Computed values

* hexagonal NbWS₂Se₂ [P6̄m2], +1% biaxial strain in the (0001) plane: r2SCAN+rVV10 average DOS within approximately ±0.2 eV of the Fermi level 0.486 states/eV per atom
* tetragonal In₂AlP₂Sb [I4̄m2]: PET-MAD-S 1.6 (machine-learned potential) mean atomic volume 26.5 Å3/atom
* monoclinic InGa₂AlO₆ [Cm]: mBJ average electron effective mass 0.36 mₑ
* antifluorite Li2Te [Fm-3m], +2.25% uniaxial strain along [001]: GW (G0W0@LDA) calculated band gap 3.67 eV
* hexagonal BN [P6̄m2], +3% biaxial strain in the (0001) plane: GLLB-SC calculated Eg^dir 7.303 eV; vs lab value: BN (hexagonal (layered), P63/mmc): smallest direct gap = 6.42 eV (film, 300 K, photocurrent excitation spectroscopy)
* delta′-Ti₂N: GGA-PBEsol average DOS within approximately ±0.2 eV of the Fermi level 0.417 states/eV per atom
* hexagonal Pd₇Al₂Ga₂ [P6̄m2]: MACE-MPA-0 (machine-learned potential) frequency of the lowest Γ-point optical mode (negative values denote imaginary frequencies) 21.74 1/cm
* WMo3Te8 [Pm], at 2 GPa: PBE+D3(BJ) mean atomic volume 23.3 Å3/atom